| Crystal | Space group | Case | expt. | Method | Remark | Result |
|---|---|---|---|---|---|---|
| LuFe2O4 | P1 | - | - | r²SCAN+U | - | formation energy from the elements -2.40 eV/atom |
| manganese selenide | P-43n | - | MnSe (Fm-3m): formation enthalpy -37 kcal/mol (298 K) | r²SCAN | - | formation energy from the elements -0.73 eV/atom |
| AlMo4S8 | F-43m | - | - | GGA-PBE | - | theoretical density 4.71 g cm⁻³; decomposition energy (negative if stable) 26 meV/atom; E_coh per atom 4.94 eV/atom; total DOS at the Fermi energy 0.76 per eV per atom |
| RePN3 | C2/c | - | - | r²SCAN | - | theoretical density 8.90 g cm⁻³; decomposition energy (negative if stable) -62 meV/atom; E_coh per atom 5.38 eV/atom |
| gamma-pentaniobium trisilicide | - | - | Nb5Si3 (I4/mcm): volume 15.91 Å³/atom (diffraction) | GGA-PBE | - | cell volume per atom 16.4 Å^3/atom |
| BaSrSF2 | P4/nmm | - | - | r²SCAN+rVV10 | - | total magnetic moment per atom 0.00 μ_B/atom |
| RbCdInF6 | Ima2 | - | - | r²SCAN | - | formation energy from the elements -2.75 eV/atom |
| BaLa2S4 | Pnma | - | - | HSE06 | - | cell volume per atom 28.0 Å^3/atom |
| VOF | Pmn21 | - | VOF (rutile, P42/mnm): density 4.46 g/cm³ (directly observed density) | r²SCAN | - | theoretical density 4.38 g cm⁻³; decomposition energy (negative if stable) -40 meV/atom; E_coh per atom 5.77 eV/atom; total DOS at the Fermi energy 0.09 per eV per atom |
| α-aluminum fluoride | - | - | - | HSE06 | - | total magnetic moment per atom 0.00 μ_B/atom |
| B2P3 | Cmc21 | - | - | r²SCAN+rVV10 | - | theoretical density 2.86 g cm⁻³; decomposition energy (negative if stable) 25 meV/atom; E_coh per atom 5.02 eV/atom |
| CuHgPS4 | I-4 | - | - | r²SCAN+rVV10 | - | theoretical density 4.99 g cm⁻³; decomposition energy (negative if stable) -4 meV/atom; E_coh per atom 3.27 eV/atom |
| Rb2LiRhBr6 | P-3m1 | - | - | HSE06 | - | computed bandgap 2.83 eV |
| MnGa2Se4 | I-4 | - | - | r²SCAN+rVV10 | - | formation energy from the elements -0.77 eV/atom |
| Fe2OF4 | I4/mmm | - | - | r²SCAN+U | - | theoretical density 2.65 g cm⁻³; decomposition energy (negative if stable) 121 meV/atom |
| MgZnSi2P4 | Pc | gap: HSE06, wavelength: 589, thickness: 500 | - | an independent-particle absorption spectrum (r²SCAN, shifted to HSE06's gap) | - | computed optical absorption edge minus bandgap 0.51 eV; spread in the absorption edge across light polarizations 0.12 eV; optical absorption coefficient α at 589 nm 0.00 per μm; photovoltaic efficiency limit for an absorber thickness of 500 nm 7.1 %; n at 589 nm 3.14; refractive-index anisotropy at 589 nm 0.053 |
| thallium metavanadate | Pbcm | - | density 6.09 g/cm³ (290 K) | r²SCAN | - | theoretical density 6.05 g cm⁻³; decomposition energy (negative if stable) 2 meV/atom; E_coh per atom 5.16 eV/atom |
| shandite-type Pd3Pb2Se2 | - | - | - | r²SCAN | - | cell volume per atom 21.7 Å^3/atom |
| Gd3SbO7 | Cmcm | - | - | r²SCAN | - | total magnetic moment per atom 0.00 μ_B/atom |
| K2Cu9S8 | Pmm2 | no spin | - | r²SCAN | - | formation energy from the elements -0.46 eV/atom |
| RbNaPb2Se3 | P1 | - | - | HSE06 | - | computed E_g (direct) 2.04 eV |
| CuTe2Cl | P21/c | - | - | r²SCAN+D4 | - | computed band gap E_g of an isolated single layer 1.03 eV |
| Cr2OF5 | C2 | - | - | r²SCAN+U+rVV10 | the magnetic order is undecided | maximum local magnetic moment 2.11 Bohr magnetons; magnetization 0.66 T; FM stabilisation energy against the most favourable competing order -2 meV per magnetic atom |
| aluminum tetraoxycarbide | Cc | - | - | PBEsol, quasi-harmonic to first order | - | average linear thermal expansion coefficient at 300 K (PBEsol) 2.5 ppm/K; average linear thermal expansion coefficient from 300 to 1000 K calculated with PBEsol 4.4 ppm/K; thermodynamic Gruneisen parameter γ_th from PBEsol at T = 300 K 0.43 |